Simulation summary

At the r2SCAN level, WMoTi6Ge4 [C2/m, No. 12] shows an average volume per atom of 15 Å3/atom.
At the PBEsol level, GaAl3YSr [R3m, No. 160] shows a bulk modulus B of 67 GPa.
According to MACE-MPA-0 (machine-learned potential), YZrTe [P4/nmm] (remark: without LO-TO splitting) has a highest-frequency Γ mode without LO–TO splitting of 187 cm⁻¹.
At the r2SCAN level, Al4SrS7 [C2/c, No. 15] shows a static dielectric constant of 9.
At the WC level, SrPt2Hg3 [P6/mmm] (remark: doubtful: it includes the strain energy of another functional's geometry) shows an enthalpy of formation of -0.4 eV atom⁻¹.
At the PBEsol level, TiO2-B shows a G_VRH of 64.10 GPa, a Young's modulus (Voigt–Reuss–Hill average) of 173.2 GPa, a Poisson's ratio (Voigt–Reuss–Hill average) of 0.351, a longitudinal wave speed cL in a polycrystal of 8.658 km/s and an isotropic aggregate VS of 4.144 km/s. Experiment gives TiO2 (P42/mnm) a Poisson's ratio of 0.28 (296 K, purity 99.6%, sample density 4.01 g/cm3). Experiment gives TiO2 (phase not stated) a Young's modulus of 282 GPa (ceramic, 298 K, extrapolated to zero porosity). Experiment gives TiO2 (rutile, P42/mnm) a shear modulus of 112.4 GPa (298 K, isotropic average), a longitudinal speed of sound of 9.253 km/s (single crystal, 298 K, Hill average from single-crystal constants, ultrasonic pulse) and a transverse speed of sound of 5.14 km/s (polycrystal, Hill average from single-crystal data).
At the PBEsol level, Ni2TaZr3 [Fmm2, No. 42] shows a ρ(300 K) of 47 μΩ cm.
According to LDA, ZnCu2CdBa [I-4m2, No. 119] has a density of electronic states g(E) within roughly 0.2 eV on either side of the Fermi level of 0.479 states/eV per atom.
At the r2SCAN+SOC level, CdTi2C [R3m] shows a density of electronic states g(E) within roughly 0.2 eV on either side of the Fermi level of 0.550 states/eV per atom and a ⟨vF⟩ of 3.426 10⁵ m/s.
According to SevenNet-l3i5 (machine-learned potential), Ni2LaMgP2 [P-3m1, No. 164] has a G_VRH of 48.29 GPa, a Young's modulus (Voigt–Reuss–Hill average) of 128.8 GPa, an elastic tensor component C11 of 218.3 GPa, an elastic tensor component C12 of 101.2 GPa, an elastic tensor component C13 of 98.88 GPa and an elastic tensor component C33 of 148.2 GPa.
At the r2SCAN level, TaNb2 [C2/m, No. 12] shows a lowest q = 0 optical phonon frequency ν_opt (minus sign if imaginary) of 146.1 cm⁻¹.
According to rigid-ion Morse (force field), ZnBaO2 [P3121, No. 152] (-3% axial strain in the [1-100] direction) has an average volume per atom of 17 Å3/atom. In experiments on unstrained ZnBaO2 (P3121), the volume is 17.00 Å³/atom (diffraction).
According to PBEsol, MgHgZn2Te3Se [Cm] has an electron effective mass of 0.08 m0.
According to HSE06, WAg3O3F3 [R3, No. 146] has a bulk modulus B of 44 GPa.
At the HSE06 level, MgTi2 [I4/mmm, No. 139] (remark: without LO-TO splitting) shows a highest-frequency Γ mode without LO–TO splitting of 304 cm⁻¹.
According to HSE06, AlB4N3P2 [R3m, No. 160] ((0001) plane strained biaxially by -1%) has a calculated Eg^dir of 2.220 eV.
According to SCAN, CdPb2S3 [Immm] (+0.8% biaxial strain in the (001) plane) has a calculated Eg^dir of 1.508 eV.
According to BLYP, V4NbGe [Cmmm, No. 65] (remark: doubtful: it includes the strain energy of another functional's geometry) has an enthalpy of formation of 0.0 eV atom⁻¹.
According to r2SCAN, Zr4V4Sn3Ge [I4mm] has a longitudinal wave speed cL in a polycrystal of 5.006 km/s, an isotropic aggregate VS of 2.261 km/s and a Debye temperature from elastic constants of 284.9 K.
At the SevenNet-l3i5 (machine-learned potential) level, AuSr2O2Br [R-3m, No. 166] shows an average volume per atom of 24 Å3/atom.
According to r2SCAN, Al2In3Sb2As3 [R3m, No. 160] (-1% axial strain in the [1-100] direction) has a total energy per atom referenced to zero strain of 0.661 meV atom⁻¹ and a uniaxial tensile stress (negative in compression) of -0.754 GPa.
At the r2SCAN level, Al2GaN3 [Immm, No. 71] ((010) plane strained biaxially by -0.75%) shows a calculated band gap of 3.4 eV. When Al2GaN3 (alloy, P63mc) is measured, the band gap is 4.87 eV (film, optical transmittance and reflectance).
At the PBEsol level, B1 RbCl shows a bulk modulus B of 17 GPa. As measured, RbCl (Fm-3m) has a bulk modulus of 15.6 GPa (ultrasonic).
At the HSE12s level, AlInMn [P42/mmc, No. 131] (remark: not the ground state) shows a calculated band gap of 0.0 eV.